First-principles data

Calculations on the ZrGe(001) surface (No. 225) (d$_{slab}$ = 5.4 Å) with DFT (LDA) yield a calculated E$_g$ of 0.00 eV. In the lab, bulk ZrGe (Pnma) shows a band gap of 0 eV (metallic, no gap). Calculations on a sheet of PbBi2Te4 (R3m) (1 layer) with DFT (LDA) (remark: doubtful: the gap is so narrow that the bands may be crossed or inverted) yield a calculated E$_g$ of 0.03 eV. Experimentally, bulk PbBi2Te4 (phase not stated) has a band gap of 0.2 eV (approximate). With HSEsol, we obtain for InAl$_3$N$_4$ (No. 215) a calculated E$_g$ of 3.72 eV. With DFT-PBE, we obtain for the MoW$_2$(010) surface (No. 65) (d$_{slab}$ = 14.3 Å) a calculated E$_g$ of 0.00 eV. Calculations on CrKRb$_2$F$_6$ (No. 225) with DFT-PBEsol yield a calculated E$_g$ of 2.38 eV. With PBEsol+D3, we obtain for LiNbO3-type ZnGeO$_3$ a calculated E$_g$ of 1.65 eV. Calculations on the GaAlO$_3$(0001) surface (No. 148) (d$_{slab}$ = 4.4 Å) with DFT-PBEsol yield a calculated E$_g$ of 2.83 eV. Experiment gives GaAlO3 (alloy, R-3c) a band gap of 6.45 eV (film, XPS energy-loss onset). With HSE03, we obtain for Hf2TiGeO8 (Pmmm) a calculated E$_g$ of 3.00 eV. With SCAN, we obtain for the (11-20) surface of GaTaC2 (R3m) (8.6 Å film) a calculated E$_g$ of 0.76 eV. Calculations on the AlFe$_2$V(110) surface (No. 225) (d$_{slab}$ = 4.0 Å) with DFT-PBEsol (remark: doubtful) yield a calculated E$_g$ of 0.00 eV. Calculations on an ultrathin sheet of ZnPS$_3$ (No. 12) (1 layer thick) with rev-vdW-DF2 yield a calculated E$_g$ of 2.15 eV. Measurements on bulk ZnPS3 (C2/m) find a band gap of 3.5 eV. Calculations on the VWHfC$_3$(11$\bar{2}$0) surface (No. 156) (d$_{slab}$ = 9.4 Å) with DFT-PBE yield a calculated E$_g$ of 0.00 eV. With rev-vdW-DF2, we obtain for L12 Ni$_3$Fe (No. 221) a calculated E$_g$ of 0.00 eV. Calculations on o-HfO$_2$ (No. 29) with HSE03 yield a calculated E$_g$ of 5.77 eV. Experiment gives HfO2 (monoclinic, P21/c) a band gap of 5.8 eV. Calculations on the B$_2$NAs(010) surface (No. 12) (d$_{slab}$ = 4.0 Å) with DFT-r2SCAN yield a calculated E$_g$ of 0.00 eV. Calculations on the hexagonal La$_2$O$_3$(0001) surface (d$_{slab}$ = 12.1 Å) with HSE06@PBE yield a calculated E$_g$ of 5.59 eV. As measured, bulk La2O3 (P-3m1) has a band gap of 5.4 eV.